formula, space group, system, functional, remark, result, experimental value
cubic Hf₆WSi, Pm-3, -, DFT (r2SCAN), -, density of states within about 0.2 eV of the Fermi level 1.541 states/eV per atom, -
tetragonal BePbSn₂As₄, I-4, -, PBEsol+D3, -, density of states within about 0.2 eV of the Fermi level 0.494 states/eV per atom, -
tetragonal YFe₂CoC, P4/mmm, -, rVV10, -, density of states within about 0.2 eV of the Fermi level 0.939 states/eV per atom; spin polarisation near the Fermi level -65.39 %, -
tetragonal Hf₄Fe₃Ir, P4/mmm, -, vdW-DF-cx, -, density of states within about 0.2 eV of the Fermi level 0.597 states/eV per atom; largest spin moment on one atom 0.515 μB, -
ZrNbSe2Te2, P-3m1, on the lattice of ZrTiSe2Te2, DFT (r2SCAN), -, density of states within about 0.2 eV of the Fermi level 0.589 states/eV per atom, -
tetragonal CeCu₂Sn₂, I4/mmm, -, MS1, "doubtful: the cells may be in different spin or electronic states, so their differences needn't come from the stated change", density of states within about 0.2 eV of the Fermi level 0.365 states/eV per atom, -
orthorhombic NbW₂Pt₂Al₄, C222, pressure: 2 GPa, DFT (LDA), "doubtful: the average over energy may be far from the value at the Fermi level itself, and can even change the other way", density of states within about 0.2 eV of the Fermi level 0.711 states/eV per atom, -
cubic MgSn₃N₄, Pm-3m, -, hybrid DFT (HSE06), -, density of states within about 0.2 eV of the Fermi level 0.173 states/eV per atom; shear modulus (Hill average) 94.98 GPa; Young's modulus (Hill average) 241.0 GPa; elastic constant C11 278.6 GPa; elastic constant C12 121.0 GPa; elastic constant C44 107.6 GPa, -
tetragonal CdRuNi₂C, P4/mmm, uniaxial [100] strain of +4.5%, DFT (r2SCAN), -, "density of states within about 0.2 eV of the Fermi level 0.415 states/eV per atom; energy relative to the unstrained cell 16.41 meV/atom; uniaxial stress, positive in tension 9.361 GPa", -
trigonal HfTaSnTe₆, P3m1, uniaxial [11-20] strain of +2%, DFT (LDA), -, density of states within about 0.2 eV of the Fermi level 0.521 states/eV per atom, -
W2Si3Ge, Amm2, -1.2% uniaxial strain along [100], DFT (r2SCAN), -, "density of states within about 0.2 eV of the Fermi level 0.085 states/eV per atom; energy relative to the unstrained cell 3.031 meV/atom; uniaxial stress, positive in tension -5.697 GPa", -
orthorhombic Sn₂Zn₂SeTe₃, Cmmm, -, DFT-PBEsol, -, density of states within about 0.2 eV of the Fermi level 0.275 states/eV per atom, -
La2ZnSb4, P-4m2, on the lattice of Y2ZnSb4, MS0, -, density of states within about 0.2 eV of the Fermi level 0.330 states/eV per atom, -
MgHg4Se2Te3, C2/m, -, DFT-PBEsol, -, density of states within about 0.2 eV of the Fermi level 0.446 states/eV per atom, -
tetragonal Hf₅Sb₄, I4/m, -, BEEF-vdW, -, density of states within about 0.2 eV of the Fermi level 0.971 states/eV per atom, -
tetragonal Sc₄ZrN₅, I4/m, at the lattice parameters of Y₄ZrN₅, DFT-PBEsol, -, density of states within about 0.2 eV of the Fermi level 0.177 states/eV per atom; shear modulus (Hill average) 88.71 GPa; Young's modulus (Hill average) 197.2 GPa; elastic constant C11 175.2 GPa; elastic constant C12 20.64 GPa; elastic constant C13 54.88 GPa, -
Cd4SnSe2Te3, Imm2, -, DFT (r2SCAN), -, density of states within about 0.2 eV of the Fermi level 0.157 states/eV per atom, -
tetragonal V₃Cr₅, P4/mmm, (110) in-plane biaxial strain of +1%, DFT-PBEsol, -, "density of states within about 0.2 eV of the Fermi level 0.613 states/eV per atom; energy relative to the unstrained cell 2.530 meV/atom; mean in-plane stress, positive in tension 3.695 GPa", -
CdMn3Se2Te2, R3m, at 2 GPa, BEEF-vdW, not the ground state, density of states within about 0.2 eV of the Fermi level 0.354 states/eV per atom; spin polarisation near the Fermi level -75.56 %; largest spin moment on one atom 4.372 μB, -
tetragonal Hf₂Rh, I4/mmm, -, optB86b-vdW, -, density of states within about 0.2 eV of the Fermi level 0.731 states/eV per atom; mean Fermi velocity 3.664 10⁵ m/s, -
orthorhombic BiNiO₃, Imma, -, SCAN, -, density of states within about 0.2 eV of the Fermi level 0.182 states/eV per atom; spin polarisation near the Fermi level 90.62 %; largest spin moment on one atom 1.063 μB, "BiNiO3 (P-1): ordered moment = 1.76 μB (for Ni, 5 K, neutron powder diffraction)"
monoclinic ZrTi₂WC₄, C2/m, -, HISS, -, density of states within about 0.2 eV of the Fermi level 0.222 states/eV per atom, -
rhombohedral Hg₄ZnTe₅, R-3m, -, DFT-PBEsol, -, density of states within about 0.2 eV of the Fermi level 0.539 states/eV per atom, -
orthorhombic Pt₄PdNi, Cmmm, -, DFT-PBEsol, -, density of states within about 0.2 eV of the Fermi level 1.265 states/eV per atom; spin polarisation near the Fermi level -13.36 %; largest spin moment on one atom 0.694 μB, -
Ir7RhNi2, P3m1, -, DFT (r2SCAN), -, density of states within about 0.2 eV of the Fermi level 1.308 states/eV per atom, -
monoclinic Co₃Ag₂Cu₂, C2/m, -, DFT (LDA), -, density of states within about 0.2 eV of the Fermi level 0.823 states/eV per atom; spin polarisation near the Fermi level -57.11 %; largest spin moment on one atom 1.534 μB, -
tetragonal ZrCdMg₂, P4/mmm, -, hybrid DFT (HSE06), -, density of states within about 0.2 eV of the Fermi level 0.558 states/eV per atom; mean Fermi velocity 5.049 10⁵ m/s; shear modulus (Hill average) 26.82 GPa; Young's modulus (Hill average) 70.83 GPa; elastic constant C11 82.20 GPa; elastic constant C12 76.08 GPa, -
tetragonal Nb₇W, I4/mmm, -, DFT (r2SCAN), -, density of states within about 0.2 eV of the Fermi level 1.237 states/eV per atom; shear modulus (Hill average) 29.62 GPa; Young's modulus (Hill average) 84.44 GPa; elastic constant C11 222.7 GPa; elastic constant C12 195.9 GPa; elastic constant C13 146.6 GPa, -
tetragonal Hf₄TaC₅, I4/m, -, LDA (VWN), -, density of states within about 0.2 eV of the Fermi level 0.191 states/eV per atom, -
A15 Nb₃Si, -, (111) in-plane biaxial strain of -1.2%, rSCAN, -, density of states within about 0.2 eV of the Fermi level 1.256 states/eV per atom, -
MgPt4Ni2Pd2, Imm2, -, DFT (r2SCAN), -, density of states within about 0.2 eV of the Fermi level 0.662 states/eV per atom; spin polarisation near the Fermi level -30.52 %; largest spin moment on one atom 1.025 μB, -
HfCoNiSi2, Cccm, +1.2% biaxial strain in the (001) plane, DFT-PBEsol, -, "density of states within about 0.2 eV of the Fermi level 0.594 states/eV per atom; energy relative to the unstrained cell 4.488 meV/atom; mean in-plane stress, positive in tension 4.645 GPa", -